Computed values

TlInSe2 (R-3m)
functional: r2SCAN+rVV10
cell volume per atom: 26.7 Å³/atom
experiment: TlInSe2 (I4/mcm): volume 27.90 Å³/atom (diffraction)

NbAl5 (P6_322, #182)
functional: r2SCAN
cell volume per atom: 16.0 Å³/atom